Calculated properties

With HSE06 hybrid DFT, we obtain for MgTi3Ru4 (R-3m) (+1% biaxial strain in the (0001) plane) a V/N of 14 Å³/atom.
With r2SCAN meta-GGA, we obtain for tetragonal MoGeO4 (#109) a V/N of 10 Å³/atom.
As measured, CdGeP2 (I-42d) has a volume of 22.15 Å³/atom (diffraction). Calculations on chalcopyrite CdGeP2 (I-42d) with optB88-vdW yield a V/N of 24 Å³/atom.
Calculations on trigonal Co6NiTa2V2 (#156) ((0001) biaxial strain, ε = -3%) with r2SCAN meta-GGA yield a V/N of 12 Å³/atom.
With PET-OMat-S (machine-learned potential), we obtain for Si5Ge6C (P3m1) (+1.5% uniaxial strain along [0001]) a V/N of 21 Å³/atom.
Calculations on rhombohedral Ti2Mg5 (#166) with MACE-MPA-0 (machine-learned potential) yield a V/N of 21 Å³/atom.
Calculations on CsVBr6 (F-43m) with DFT (PBEsol) yield a V/N of 35 Å³/atom.
Measurements on GeO2 (P42/mnm) find a volume of 9.20 Å³/atom (diffraction). With optPBE-vdW, we obtain for rutile GeO2 (#136) a V/N of 10 Å³/atom.
In the lab, C7H3ClN2O2 (P-1) shows a volume of 12.91 Å³/atom (294 K, diffraction). With r²SCAN+D3(BJ)-ATM, we obtain for triclinic C7H3ClN2O2 (#2) a V/N of 12 Å³/atom.
Calculations on orthorhombic Ni5In2 (#66) ((001) biaxial strain, ε = +3%) with PET-OMat-S (machine-learned potential) yield a V/N of 14 Å³/atom.
In the lab, C3Cl3N3 (Pmmn) at ambient pressure shows a volume of 21.63 Å³/atom (diffraction). With rVV10, we obtain for monoclinic C3Cl3N3 (#15) (external pressure of 2 GPa) a V/N of 15 Å³/atom.
With BEEF-vdW, we obtain for Li2SOH2 (Pmn21) a V/N of 11 Å³/atom.
Calculations on tetragonal Ru5CoNi2 (#139) (external pressure of 16 GPa) with PET-OMat-S (machine-learned potential) yield a V/N of 12 Å³/atom.
Calculations on ZnCdSn4O6 (Pm) (at 2.5 GPa) with r2SCAN meta-GGA yield a V/N of 17 Å³/atom.
Calculations on rhombohedral AgTlO2 (#166) ((11-20) biaxial strain, ε = +2.4%) with DFT-LDA yield a V/N of 16 Å³/atom.
With r²SCANh, we obtain for hexagonal MgTiTe2 (#194) a V/N of 24 Å³/atom.
With DFT (PBEsol), we obtain for orthorhombic SrPd5Ge2 (#71) a V/N of 17 Å³/atom.
With EAM (force field), we obtain for orthorhombic PtAg3Cu4 (#25) a V/N of 14 Å³/atom.
Experiment gives InS (Pnnm) at ambient pressure a volume of 23.29 Å³/atom (diffraction). Calculations on InS (I4/mmm) (at 1.5 GPa) with HSE06 hybrid DFT yield a V/N of 22 Å³/atom.
With HSE06 hybrid DFT, we obtain for Ba4Bi2O (I4mm) a V/N of 38 Å³/atom.
In the lab, YN (Fm-3m) shows a volume of 14.50 Å³/atom (diffraction). With SevenNet-l3i5 (machine-learned potential), we obtain for rock-salt YN (#225) a V/N of 15 Å³/atom.
With r2SCAN meta-GGA, we obtain for Y2Hf2Rh3 (R-3m) a V/N of 21 Å³/atom.
With r2SCAN meta-GGA, we obtain for monoclinic FePd2Co2Pt4 (#8) a V/N of 14 Å³/atom.
Calculations on tetragonal Sc4Ni (#87) with PET-OMat-S (machine-learned potential) yield a V/N of 21 Å³/atom.